We ran SevenNet-l3i5 (machine-learned potential) on Cs2AuO4 [I4/mmm] and found that its shear modulus (Hill average) is 17.09 GPa, its Young's modulus (Hill average) is 44.59 GPa, its elastic constant C11 is 91.23 GPa, its elastic constant C12 is 32.24 GPa, its elastic constant C13 is 21.27 GPa and its elastic constant C33 is 41.10 GPa.
When AuInAl [F-43m] is calculated with SevenNet-0 (machine-learned potential), the shear modulus (Hill average) is 9.19 GPa, the Young's modulus (Hill average) is 26.52 GPa, the elastic constant C11 is 90.62 GPa, the elastic constant C12 is 69.42 GPa, the elastic constant C44 is 8.36 GPa and the Poisson's ratio (Hill average) is 0.442.
We ran MACE-MPA-0 (machine-learned potential) on spinel ZnSc2O4 and found that its shear modulus (Hill average) is 70.01 GPa, its Young's modulus (Hill average) is 183.0 GPa, its elastic constant C11 is 224.4 GPa, its elastic constant C12 is 124.5 GPa, its elastic constant C44 is 87.82 GPa and its Poisson's ratio (Hill average) is 0.307.
We ran EAM (force field) on PtCu5 [C2/m] and found that its shear modulus (Hill average) is 57.78 GPa and its Young's modulus (Hill average) is 153.8 GPa.
We ran MACE-MPA-0+D3(BJ) (machine-learned potential) on LaLuNb2O8 [C2] and found that its shear modulus (Hill average) is 57.21 GPa and its Young's modulus (Hill average) is 150.7 GPa.
We ran PET-OMat-S (machine-learned potential) on Mn2SiMoO7 [Cm] and found that its shear modulus (Hill average) is 38.25 GPa, its Young's modulus (Hill average) is 101.5 GPa, its Poisson's ratio (Hill average) is 0.327, its longitudinal speed of sound in a polycrystal is 6.118 km/s, its transverse speed of sound in a polycrystal is 3.103 km/s and its elastic Debye temperature is 438.8 K.
When Ta2HfN3 [P-6] is calculated with MACE-MPA-0 (machine-learned potential), the shear modulus (Hill average) is 93.19 GPa, the Young's modulus (Hill average) is 249.7 GPa, the elastic constant C11 is 375.2 GPa, the elastic constant C12 is 236.4 GPa, the elastic constant C13 is 161.9 GPa and the elastic constant C33 is 467.1 GPa.
We ran MACE-MPA-0 (machine-learned potential) on Ta2Nb3C2N3 [Amm2] and found that its shear modulus (Hill average) is 129.1 GPa, its Young's modulus (Hill average) is 342.9 GPa, its Poisson's ratio (Hill average) is 0.328, its longitudinal speed of sound in a polycrystal is 6.951 km/s, its transverse speed of sound in a polycrystal is 3.516 km/s and its elastic Debye temperature is 523.9 K.
When CuCr4AlTe8 [F-43m] is calculated with MACE-MPA-0 (machine-learned potential), the shear modulus (Hill average) is 22.08 GPa, the Young's modulus (Hill average) is 58.56 GPa, the elastic constant C11 is 81.76 GPa, the elastic constant C12 is 43.29 GPa and the elastic constant C44 is 24.21 GPa.
We ran SevenNet-l3i5 (machine-learned potential) on InGa4AlAs6 [P3m1] and found that its shear modulus (Hill average) is 27.51 GPa, its Young's modulus (Hill average) is 70.78 GPa, its elastic constant C11 is 93.21 GPa, its elastic constant C12 is 37.34 GPa, its elastic constant C13 is 32.55 GPa and its elastic constant C33 is 105.8 GPa.
When AgHg2InSe4 [Cm] is calculated with MACE-MPA-0 (machine-learned potential), the shear modulus (Hill average) is 11.41 GPa and the Young's modulus (Hill average) is 31.16 GPa.
When nickel(II) oxide (NiO) [F-43m] is calculated with SevenNet-0 (machine-learned potential), the shear modulus (Hill average) is 15.14 GPa, the Young's modulus (Hill average) is 43.60 GPa, the elastic constant C11 is 137.0 GPa, the elastic constant C12 is 112.0 GPa and the elastic constant C44 is 17.22 GPa. Experiment gives NiO (Fm-3m) a shear modulus of 90.77 GPa (single crystal, 298 K) and a Young's modulus of 220 GPa (298 K, fully dense).
When ZrWSi4 [C2/m] is calculated with PET-MAD-S 1.6 (machine-learned potential), the shear modulus (Hill average) is 97.10 GPa and the Young's modulus (Hill average) is 237.3 GPa.
When In2Ga2AsBi3 [R3m] is calculated with MACE-MPA-0+D3(BJ) (machine-learned potential), the shear modulus (Hill average) is 14.65 GPa, the Young's modulus (Hill average) is 39.93 GPa, the elastic constant C11 is 72.08 GPa, the elastic constant C12 is 39.01 GPa, the elastic constant C13 is 34.42 GPa and the elastic constant C33 is 77.22 GPa.
We ran PET-MAD-S 1.6 (machine-learned potential) on rock-salt aluminum arsenide [Fm-3m] and found that its shear modulus (Hill average) is 50.37 GPa, its Young's modulus (Hill average) is 126.7 GPa, its elastic constant C11 is 172.8 GPa, its elastic constant C12 is 44.08 GPa and its elastic constant C44 is 42.72 GPa. In the lab, AlAs (F-43m) shows a shear modulus of 44 GPa and a Young's modulus of 116 GPa.
We ran vdW-DF-cx on zinc-blende ZnO and found that its shear modulus (Hill average) is 42.74 GPa, its Young's modulus (Hill average) is 118.3 GPa, its elastic constant C44 is 66.86 GPa, its transverse speed of sound in a polycrystal is 2.763 km/s and its elastic Debye temperature is 405.0 K. Experiment gives ZnO (P63mc) a shear modulus of 45.6 GPa (polycrystal, 298 K, density 5700 kg/m3, read from graph) and a Young's modulus of 125 GPa (polycrystal, 298 K). Experiment gives ZnO (wurtzite, P63mc) a Debye temperature of 415.8 K (single crystal, 293 K, from elastic constants, ultrasonic pulse). Experiment gives ZnO (zincite, P63mc) a transverse speed of sound of 2.95 km/s.
When Ge3C [P63mc] is calculated with GFN1-xTB (tight binding), the shear modulus (Hill average) is 31.60 GPa, the Young's modulus (Hill average) is 85.34 GPa, the elastic constant C11 is 124.8 GPa, the elastic constant C12 is 86.38 GPa, the elastic constant C13 is 58.70 GPa and the elastic constant C33 is 205.6 GPa.
When rhombohedral indium(III) oxide is calculated with r²SCAN, the shear modulus (Hill average) is 68.57 GPa, the Young's modulus (Hill average) is 182.1 GPa, the elastic constant C11 is 298.9 GPa, the elastic constant C12 is 157.6 GPa and the elastic constant C13 is 119.3 GPa. When In2O3 (phase not stated) is measured, the Young's modulus is 160.03 GPa (film, 298 K, crystallised by plasma bombardment at -800 V bias, on glass, 30 nm indentation depth, nanoindentation).
When WMoAgAl5 [P4/mmm] is calculated with EAM (force field), the shear modulus (Hill average) is 24.23 GPa, the Young's modulus (Hill average) is 64.60 GPa, the elastic constant C11 is 97.78 GPa, the elastic constant C12 is 70.18 GPa, the elastic constant C13 is 50.20 GPa and the elastic constant C33 is 67.48 GPa.
We ran LDA on Sn5GeSi4 [Imm2] and found that its shear modulus (Hill average) is 38.91 GPa, its Young's modulus (Hill average) is 96.83 GPa, its Poisson's ratio (Hill average) is 0.244, its Vickers hardness (empirical estimate) is 5.876 GPa and its longitudinal speed of sound in a polycrystal is 4.858 km/s.
When Fe2CoPdNi4 [Pmmm] is calculated with SevenNet-0 (machine-learned potential), the shear modulus (Hill average) is 47.53 GPa, the Young's modulus (Hill average) is 129.8 GPa, the Poisson's ratio (Hill average) is 0.366, the longitudinal speed of sound in a polycrystal is 4.979 km/s, the transverse speed of sound in a polycrystal is 2.288 km/s and the elastic Debye temperature is 338.1 K.
We ran vdW-DF-C09 on indium(III) arsenide (InAs) [P63mc] (with the lattice vectors of InSb) (remark: doubtful) and found that its shear modulus (Hill average) is 19.08 GPa, its Young's modulus (Hill average) is 41.62 GPa, its elastic constant C11 is 44.52 GPa, its elastic constant C12 is 6.58 GPa, its elastic constant C13 is 0.39 GPa and its elastic constant C33 is 48.72 GPa. When unstrained InAs (F-43m) is measured, the shear modulus is 28 GPa and the Young's modulus is 74 GPa.
When h-BN-type magnesia is calculated with rigid-ion Morse (force field), the shear modulus (Hill average) is 40.75 GPa, the Young's modulus (Hill average) is 111.0 GPa and the energy relative to the rocksalt structure is 94.59 meV/atom. In the lab, MgO (phase not stated) shows a shear modulus of 132 GPa (100 K, isotropic average). In the lab, MgO (rock-salt, Fm-3m) shows a Young's modulus of 300 GPa.
We ran MACE-MPA-0 (machine-learned potential) on CuAlTi2O6 [R3] and found that its shear modulus (Hill average) is 74.99 GPa, its Young's modulus (Hill average) is 198.7 GPa, its elastic constant C11 is 333.6 GPa, its elastic constant C12 is 176.5 GPa, its elastic constant C13 is 107.0 GPa and its elastic constant C33 is 280.6 GPa.